Simulation summary

compound, symmetry, case, functional, volume per atom [Å3/atom], measured
O8 Sc1 Ta2 Y1, P2, under uniaxial strain of -1.5% in the [100] direction, LDA, 11.7, -
Co1 Ge2 Ni3 Si2, P4mm, under uniaxial strain of -1.6% in the [001] direction, PBEsol, 11.9, -
C1 N3 Ti4, R-3m, -0.75% isotropic strain within the (0001) plane, PET-OMAD-S (machine-learned potential), 9.3, -
Cs2S3, Cmc21, -1% biaxial strain in the (010) plane, PBEsol, 32.6, unstrained Cs2S3 (Cmc21): volume = 34.21 Å³/atom (diffraction)